DFT results

With vdW-DF-C09, we obtain for a neutral V-on-Au antisite in V2NiAu (P4/mmm) (32-atom cell) a D(E) averaged from about 0.4 eV below to about 0.4 eV above EF of 1.113 states/eV per atom.
With EAM (force field), we obtain for the (110) face of AgNiMg2 (Fm-3m) (11.1 Å film) an E_surf of 0.6 J/m2.
Calculations on Y2ZnSi (C2/m) with r2SCAN+D3(BJ) yield a mean atomic volume of 21 Å3/atom.
With HSE06 hybrid DFT, we obtain for Ga substituting for Fe in Cs3FeBr5 (I4/mcm) (1 in 4) a calculated E_gap (HOMO-LUMO) of 1.123 eV, a total spin magnetic moment of the cell of 13 μ_B and a largest local spin magnetic moment μ_spin of 3.622 μ_B.
With HSEsol+SOC, we obtain for Nb5In (P4/mmm) a calculated energy gap of 0.0 eV.
Calculations on CsK2InF4 (Cm) with HSE06 hybrid DFT yield a calculated energy gap of 4.0 eV.
Calculations on the Ga_{In} defect in InY4S2 (P21/m) (1 in 4) with DFT-LDA yield a D(E) averaged from about 0.4 eV below to about 0.4 eV above EF of 0.645 states/eV per atom.
Calculations on Pt2CoZr (I4/mmm) with EAM (force field) yield a bulk modulus K of 180 GPa.
With MACE-MPA-0 (machine-learned potential), we obtain for a neutral In-on-Ca antisite in CaIn2Bi (P4/mmm) (32-atom cell, from the pure elements) a defect formation enthalpy ΔHf of 1.8 eV.
Calculations on MoTaS3Se (Cm) with MACE-MPA-0 (machine-learned potential) (remark: doubtful: it includes the strain energy of another functional's geometry) yield a formation enthalpy of -0.9 eV per atom.
With rMS-RPBEl, we obtain for Pt5Sr (P6/mmm) a D(E) averaged from about 0.4 eV below to about 0.4 eV above EF of 0.677 states/eV per atom.
With DFT (PBEsol), we obtain for the Cl_{S} defect (site 2 of 3) in Pb2SSe (Pm) (1 in 6) an a-axis length of 6.037 Å, a b-axis length of 6.019 Å, a length of lattice vector c of 9.463 Å, an avg. dopant–NN distance (6 neighbors) of 3.139 Å and a relative change in volume per atom of 1.044 %.
With r2SCAN meta-GGA, we obtain for the (100) surface of NbCoP (Pnma) (6.1 Å film) an E_surf of 2.7 J/m2.
Calculations on a neutral Ag-on-Ru antisite in RuAgSn4 (Fmmm) (24-atom cell, from the pure elements) with r2SCAN meta-GGA yield a defect formation enthalpy ΔHf of 1.3 eV.
With HSE06 hybrid DFT, we obtain for ScCo2NiC (P4/mmm) a D(E) averaged from about 0.4 eV below to about 0.4 eV above EF of 0.290 states/eV per atom.
Calculations on a (001) film of Co2PtNi2 (about 8 Å thick ({110} on the underlying tetragonal axes), with Pd for the outermost Co) with HISS yield a D(E) averaged from about 0.2 eV below to about 0.2 eV above EF of 0.220 states/eV per atom, a DOS spin polarization near EF of -2.39 % and a largest local spin magnetic moment μ_spin of 2.310 μ_B.
With r2SCAN meta-GGA, we obtain for the (100) face of PtCoFe (I4mm) (6.7 Å film) a calculated energy gap of 0.0 eV.
Calculations on the Br_{S} defect (site 1 of 7) in Zr2Hf2S7Se (P3m1) (1 in 28) with DFT-LDA (remark: doubtful) yield a total spin magnetic moment of the cell of 0.002 μ_B and a largest local spin magnetic moment μ_spin of 0.001 μ_B.
With BEEF-vdW, we obtain for the neutral V_{Pd} defect in PdPt6Fe (P4/mmm) (32-atom cell) (remark: doubtful) a total spin magnetic moment of the cell of 18.39 μ_B.
With HISS+SOC, we obtain for the (100) face of beta-AlAgO2 (10.7 Å film) a calculated energy gap of 2.7 eV. In the lab, bulk AlAgO2 (Pna21) shows a band gap of 2.83 eV.
With DFT (PBEsol), we obtain for wurtzite CdSe (P63mc) a formation enthalpy of -0.6 eV per atom. Measurements on it find a formation enthalpy of -32.6 kcal/mol (300 K).
With AM05, we obtain for the Zn_{Al} defect in AlV3Zr2 (R-3m) (1 in 4) (remark: doubtful: it includes the strain energy of another functional's geometry) a substitution energy of 0.4 eV.
Calculations on the Ir_{Ta} defect in fergusonite TaYO4 (C2/c) (1 in 4) with PBEsol+SOC (remark: doubtful: the moment doesn't fit the electron count, so bands are partly filled on this k-mesh) yield a total spin magnetic moment of the cell of 1.08 μ_B, a largest local spin magnetic moment μ_spin of 0.570 μ_B and a largest single-atom μ_orb (magnitude) of 0.148 μ_B.
Calculations on the Ni_{Sn} defect in stannite SnHgCu2Te4 (1 in 4) with PET-OMat-S (machine-learned potential) yield a substitution energy of 0.8 eV.
Calculations on Ge substituting for As in Ba2ScAsO6 (Fm-3m) (1 in 4) with SCAN+rVV10 (remark: doubtful: it includes the strain energy of another functional's geometry) yield a substitution energy of 0.4 eV.
Calculations on TaBSe (R-3m) with HSEsol yield a calculated energy gap of 0.0 eV.
Calculations on the Ti_{In} defect in Al2GaInO6 (R-3) (1 in 4) with r2SCAN meta-GGA yield an a-axis length of 5.055 Å, a length of lattice vector c of 14.07 Å, an avg. dopant–NN distance (6 neighbors) of 2.070 Å and a relative change in volume per atom of -1.176 %.
With HSE06 hybrid DFT, we obtain for S substituting for O (4-fold site) in Mg2PdO4 (Cmmm) (6.25% S) an a-axis length of 5.946 Å, a b-axis length of 8.708 Å, a length of lattice vector c of 3.003 Å, an avg. dopant–NN distance (4 neighbors) of 2.360 Å and a relative change in volume per atom of 2.924 %.
Calculations on Sn2AgZr (P4/mmm) with DFT (PBEsol) yield a mean atomic volume of 21 Å3/atom.
With HSE06 hybrid DFT, we obtain for the neutral V_{Te} defect (site 1 of 4) in Cd7MgTe8 (Fmm2) (32-atom cell) an avg. 1NN radial relaxation around the defect (+ outward, − inward) of -0.151 Å and a largest displacement magnitude among host-lattice atoms of 0.907 Å.
With HSE06 hybrid DFT, we obtain for CaYNi2As2 (P-3m1) a D(E) averaged from about 0.4 eV below to about 0.4 eV above EF of 0.257 states/eV per atom.
Calculations on a two-dimensional (2D) nanosheet of OsOF3 (Cmcm) (1 layer) with optPBE-vdW yield an E_vac − EF of 7.9 eV.